Calculated properties

Calculations on Cs2MnBr6 (space group Fm-3m, no. 225) with DFT-r2SCAN yield a mean electron mass of 0.71 electron masses.

With HISS+SOC, we obtain for a (0 1 0) slab of CuPbAsO4 (space group P-1, no. 2) (11.4 Å film) an electron affinity of 3.26 eV.

With optPBE-vdW, we obtain for TaMo3 (space group Immm) a volume of 16.4 Å³ per atom.

With DFT-r2SCAN, we obtain for Fe5Pt3Pd2 (space group P4/mmm) a transverse speed of sound in a polycrystal of 2.583 km/s and an elastic Debye temperature of 358.3 K.

Calculations on Si substituting for Bi in Ba2In2Bi2P (space group C2/m) (1 in 8) with DFT-r2SCAN (remark: doubtful) yield a substitution energy of 1.27 eV.

With MS-PBEl, we obtain for substitutional niobium on the tantalum site in Ti2TaSb (space group P4_2/mmc, no. 131) (1 in 8) (remark: doubtful: it includes the strain energy of another functional's geometry) a substitution energy of -0.30 eV.

Calculations on the (110) surface of Mg4ZnGa (space group P4/mmm) (9.2 Å film) with DFT-HSE06 (remark: doubtful: it includes the strain energy of another functional's geometry) yield a surface energy of 0.68 J/m².

With DFT (LDA), we obtain for Co4N (space group Pm-3m) a density of states within about 0.4 eV of the Fermi level of 1.278 states/eV per atom, a spin polarisation near the Fermi level of -63.86 % and a largest spin moment on one atom of 1.846 μB. When Co4N (Pm-3m) is measured, the ordered moment is 1.75 μB (film, for Co, 17 K, polarised neutron reflectivity at 0.5 T).